DFT results

1. MgCd3Zn2Se6 [P3m1]: r²SCAN hole mass (harmonic mean over directions) 0.387 m_e
2. Hf3InSc5 [Imm2, no. 44]: DFT-LDA calculated band gap 0.00 eV
3. La2ZnHfO6 [R-3]: GGA-PBEsol (remark: doubtful: two programs disagree under PBEsol) mean electron mass 2.21 electron masses
4. Ba2MgCd3Ge4 [C222], +0.5% biaxial strain in the (001) plane: r²SCAN lowest optical phonon at the zone centre (negative if imaginary) 40.49 cm⁻¹
5. Au2SnSb [R3m]: r²SCAN density of states within about 0.2 eV of the Fermi level 0.435 states/eV per atom, mean Fermi velocity 9.993 10⁵ m/s, Drude plasma energy (mean over directions) 7.268 eV, Drude plasma energy (in the basal plane) 6.953 eV, Drude plasma energy (along c) 7.860 eV, resistivity times mean free path, ρλ (mean over directions) 9.978 10⁻¹⁶ Ω m²
6. zinc-blende HgTe, (001)-plane biaxial strain: -1.2%: Stillinger-Weber (force field) energy relative to the unstrained cell 1.490 meV/atom, mean in-plane stress, positive in tension -0.595 GPa
7. orthorhombic BaSi2 [Pnma, no. 62], uniaxial strain ε = -3% along [010]: r²SCAN (remark: doubtful) static permittivity 17.1
8. CGe7 [Amm2, no. 38]: PET-OMat-S (machine-learned potential) lowest optical phonon at the zone centre (negative if imaginary) 41.65 cm⁻¹
9. Al5CoMo [P4/mmm, no. 123]: optB88-vdW density of states within about 0.2 eV of the Fermi level 0.668 states/eV per atom, spin polarisation near the Fermi level -7.43 %, largest spin moment on one atom 0.339 μB
10. LuO4Sb [Cmmm, no. 65]: r²SCAN shear modulus (Hill average) 89.28 GPa, Young's modulus (Hill average) 230.8 GPa, Poisson's ratio (Hill average) 0.293, longitudinal speed of sound in a polycrystal 6.268 km/s, transverse speed of sound in a polycrystal 3.393 km/s
11. Ti3S [R-3c]: r²SCAN lattice constant a 5.434 Å, lattice constant c 15.99 Å, density 4.280 g/cm³, mean distance to the nearest neighbour 2.303 Å
12. N5Sc3Y2 [C2/m, no. 12]: PET-MAD-S 1.6 (machine-learned potential) (remark: without LO-TO splitting) top optical phonon 601 cm⁻¹
13. HgMgS2 [Cm, no. 8]: r²SCAN elastic Debye temperature 238.3 K
14. KRbH2I4 [I422]: r²SCAN density 3.589 g/cm³, mean distance to the nearest neighbour 2.374 Å, lattice constant a 8.127 Å, lattice constant c 8.887 Å, mean distance from Rb to its 8 nearest neighbours 3.757 Å, mean distance from K to its 8 nearest neighbours 3.757 Å
15. As3GaIn2 [P3m1, no. 156]: MACE-MPA-0 (machine-learned potential) volume 27.8 Å³ per atom
16. Be7CdS5Se3 [P3m1, no. 156]: r²SCAN hole mass (harmonic mean over directions) 0.703 m_e
17. Ga3InS2Te2 [P3m1, no. 156], external pressure of 1.5 GPa: vdW-DF3-opt1 volume 25.5 Å³ per atom
18. BeCdSSe [Pmc21]: DFT-LDA mean electron mass 0.18 electron masses
19. NaO8ScW2 [I-4, no. 82]: PET-OMAD-S (machine-learned potential) (remark: doubtful: the cell is unstable against strain in DFT) elastic constant C11 161.3 GPa, elastic constant C12 82.13 GPa, elastic constant C13 58.18 GPa, elastic constant C33 136.5 GPa, elastic constant C44 19.68 GPa
20. TaRuSb [F-43m], +2.4% uniaxial strain along [001]: LDA (VWN) calculated smallest direct gap 1.703 eV
21. BiCo4Mn4Sb3 [P-43m, no. 215], at the lattice parameters of Mn4Rh4BiSb3: r²SCAN calculated band gap 0.00 eV
22. AuIn2Ti [P4/mmm, no. 123], uniaxial strain ε = -1.2% along [001]: HSE12s+SOC calculated band gap 0.00 eV
23. BaCaSbF [P4/nmm]: SevenNet-l3i5+D3(BJ) (machine-learned potential) (remark: doubtful: it relaxed to a cell whose proportions differ from the given one's by over 8%) volume 29.8 Å³ per atom
24. AgAuSc [I4mm, no. 107]: DFT-LDA volume 17.4 Å³ per atom
25. ceria (CeO2): WC calculated band gap 1.94 eV [experiment: band gap = 3.2 eV (fluorite, single crystal, UV-visible absorption)]
26. HfZrO4 [Pc], +1% biaxial strain in the (001) plane: r²SCAN volume 11.4 Å³ per atom
27. orthorhombic LaGaO3 [Pnma], -0.75% biaxial strain in the (001) plane: CHGNet 0.3.0+D3(BJ) (machine-learned potential) volume 11.9 Å³ per atom [experiment: unstrained LaGaO3 (Pnma): volume = 11.74 Å³/atom (diffraction)]
28. Al2BiLaO6 [Imm2, no. 44], uniaxial strain ε = -3% along [100]: AM05 calculated band gap 3.39 eV
29. C5MoNb2W2 [P3m1, no. 156]: r²SCAN resistivity from phonons at 300 K (in the basal plane) 25.79 μΩ cm, resistivity from phonons at 300 K (along c) 151.7 μΩ cm, electron-phonon coupling constant λ 0.540, electrons' mean free path at 300 K 4.704 nm
30. CoIrLaO6 [P312, no. 149]: MACE-MPA-0 (machine-learned potential) (remark: without LO-TO splitting) top optical phonon 618 cm⁻¹
31. CdPb2S4Sn [Pmm2, no. 25]: PET-MAD-S 1.6 (machine-learned potential) (remark: without LO-TO splitting) top optical phonon 235 cm⁻¹
32. B5In2Sb7 [R3m, no. 160]: optB88-vdW density of states within about 0.4 eV of the Fermi level 0.204 states/eV per atom